Simulation summary

Crystal, Space group, System, Method, Result, experimental value
monoclinic GaInN₂, Cm, +1% [010] uniaxial strain, GGA-PBE, average electron effective mass 0.05 m_e, -
β-BMo, -, -, r²SCAN, unit cell dimension a 3.149 angstrom; b lattice parameter 8.506 angstrom; length of lattice vector c 3.085 angstrom; crystallographic density Dx 8.580 g/cm3; average nearest-neighbor distance ⟨dNN⟩ 2.083 angstrom; shortest B nearest-neighbour distance 1.846 angstrom, "a = 3.142, b = 8.496, c = 3.072 Å (on the paper's own axes), density = 8.5 g/cm³ (β, orthorhombic)"